{"formula": "Ge9Sn", "sg": "I-4", "case": "-1.6% biaxial strain in the (001) plane", "xc": "hybrid DFT (HSE06)", "theoretical lowest direct band-gap energy E_dir [eV]": 0.687, "experiment": "Ge0.9Sn0.1 (alloy, Fd-3m): smallest direct gap = 0.53 eV (film, 59 nm, 82 K, photovoltage spectroscopy)"}
{"formula": "CdS₃Zn₂", "sg": "P3m1", "xc": "hybrid DFT (HSE06)", "theoretical lowest direct band-gap energy E_dir [eV]": 2.384}
{"formula": "MgPb4SSe4", "sg": "I4/m", "case": "at 6 GPa", "xc": "DFT (PBEsol)", "me* [m_e]": 0.18}
{"formula": "copper(I) aluminate (CuAlO₂)", "sg": "Pna2₁", "xc": "M08-SO", "theoretical lowest direct band-gap energy E_dir [eV]": 5.583}